1. SnCdO2 [No. 6]: PBE average of the 4 shortest interatomic distances from the Cd site 2.319 Å
2. AuZr2 [No. 139]: RPBE cell volume per atom 21.8 Å³/atom [experiment: volume 20.52 Å³/atom (diffraction)]
3. InAlO3 [No. 194]: PBE conduction-band effective mass 0.26 m_0
4. HfMoCN [P3m1], -1.2% biaxial strain in the (0001) plane: MACE-MPA-0 (machine-learned potential) E(ε) − E(0) 4.869 meV/atom, mean in-plane stress σ∥ (positive = tensile) -5.821 GPa
5. GeSiCSn [Pmm2], at 16 GPa: SCAN density of electronic states g(E) within roughly 0.2 eV on either side of the Fermi level 0.217 states/eV per atom, average band velocity magnitude at EF 9.410 10⁵ m/s
6. Ga3AlAs4 [I-42m], +2% uniaxial strain along [100]: PBEsol reciprocal of the direction-averaged inverse hole effective mass 0.101 m_0, E(ε) − E(0) 2.157 meV/atom, uniaxial stress σ (positive in tension) 1.560 GPa
7. InGa3As2Sb2 [No. 38], +1.5% biaxial strain in the (010) plane: PBE E(ε) − E(0) 3.634 meV/atom, mean in-plane stress σ∥ (positive = tensile) 1.435 GPa
8. Si2GeSn [No. 156]: HSE06 calculated Eg 0.24 eV
9. Ca2PbO4 [No. 55]: r²SCAN lattice constant a 5.853 Å, unit-cell edge length b 9.791 Å, lattice parameter c 3.398 Å, mass density 5.993 g/cm³, mean NN distance 2.227 Å [experiment: a = 5.836, b = 9.745, c = 3.381 Å (on the paper's own axes)]
10. TaGe2Sb [R3m], +2% biaxial strain in the (0001) plane: r²SCAN density of electronic states g(E) within roughly 0.2 eV on either side of the Fermi level 0.529 states/eV per atom, average band velocity magnitude at EF 3.515 10⁵ m/s, E(ε) − E(0) 6.757 meV/atom, mean in-plane stress σ∥ (positive = tensile) 2.579 GPa
11. CsW2N6 [No. 227], at 5 GPa: PBE cell volume per atom 16.3 Å³/atom
12. triclinic CoV2O6: PBE+U lattice constant a 4.869 Å, unit-cell edge length b 7.297 Å, lattice parameter c 9.004 Å [experiment: a = 4.809 Å (2 K, neutron powder diffraction, on the paper's own axes)]
13. L11 PtCu [No. 166]: PBE (remark: doubtful: it includes the strain energy of another functional's geometry) energy relative to the Amm2 phase -208.2 meV/atom
14. Cd3SnTe4 [No. 221]: PBEsol density of electronic states g(E) within roughly 0.2 eV on either side of the Fermi level 0.210 states/eV per atom
15. LiPd2FeO4 [C2/m]: PET-OMat-S (machine-learned potential) (remark: without LO-TO splitting) top zone-centre optical mode 605 cm^-1
16. NbPtS4 [No. 12], at 0.5 GPa: PBE+D3(BJ) lattice constant a 12.30 Å, unit-cell edge length b 3.474 Å, lattice parameter c 5.945 Å, mass density 6.198 g/cm³, mean NN distance 2.424 Å, minimum first-shell coordination distance d_min of Nb 2.450 Å